Computed values

Crystal  Space group  System  Functional  Remark  Result  expt.
1T-HfS2  P-3m1  +2% uniaxial strain along [11-20]  PBE+D3(BJ)  without LO-TO splitting  highest zone-center phonon frequency 329 cm⁻¹  unstrained HfS2 (P-3m1): highest zone-centre phonon = 336 cm⁻¹ (single crystal, Raman scattering)
Pb3SnTi2O9  Pmm2  -  RPBE  -  calculated smallest direct gap 1.921 eV  -
orthorhombic Na4FeGaO5  Cmcm  -  PBE+U  -  net magnetic moment 0.0 μB per atom  -
wurtzite AlSb  P63mc  started as Cmc21  WC  -  volume 29 Å³ per atom  AlSb (F-43m): volume = 28.86 Å³/atom (diffraction)
In3P2Sb  P3m1  -  PBEsol  -  volume 28 Å³ per atom  -
cubic MgLa2S4  Fd-3m  1.5 GPa  PBEsol  -  lattice constant a 11.43 Å; density 3.825 g/cm³; mean distance to the nearest neighbour 2.600 Å; shortest distance from La to its first shell of neighbours 2.843 Å; longest distance from La to its first shell of neighbours 2.843 Å; change in volume -2.443 %  -
rhombohedral perovskite LaAlO3  -  +2.25% strain along the [11-20] axis, no transverse cell relaxation  PBEsol  -  energy relative to the unstrained cell 5.708 meV/atom; uniaxial stress, positive in tension 7.611 GPa  -
tetragonal CsRbOs4O12  I-4m2  -  PBEsol  -  lowest optical phonon at the zone centre (negative if imaginary) -70.42 cm⁻¹  -
cubic AuSb2  Fm-3m  with the lattice vectors of AuGa2  revPBE+D3(BJ)  -  calculated band gap 0.0 eV  unstrained AuSb2 (Pa-3): band gap = 0 eV (a metal, no gap)
Zr3Se2S4  P-1  +1% biaxial strain in the (001) plane, other dimensions held  PBE+D3(BJ)  -  calculated smallest direct gap 1.091 eV  -
ferroelectric LiNbO3  -  under biaxial strain of -3% in the (0001) plane  LDA  -  energy relative to the unstrained cell 15.29 meV/atom; mean in-plane stress, positive in tension -7.934 GPa  -
monoclinic PdPtCo2O4  C2/m  (100)-plane biaxial strain: +3%, cell clamped out of plane  PBEsol  -  mean distance to the nearest neighbour 1.938 Å; shortest distance from Co to its first shell of neighbours 1.913 Å; longest distance from Co to its first shell of neighbours 1.925 Å  -
hexagonal BaAgAs  P63/mmc  -  MACE-MPA-0 (machine-learned potential)  -  bulk modulus 42 GPa  -
tetragonal SnCO4  I-4  under biaxial strain of +2.4% in the (001) plane  r2SCAN  -  calculated band gap 3.1 eV  -
rock-salt TiC  -  -  PBE  -  density of states within about 0.2 eV of the Fermi level 0.150 states/eV per atom; mean Fermi velocity 5.683 10⁵ m/s  -
Hf3ZrSe8  -  atomically thin sheet, uniaxial strain of +6% parallel to the shortest primitive vector  r2SCAN  -  ionization potential 6.0 eV  -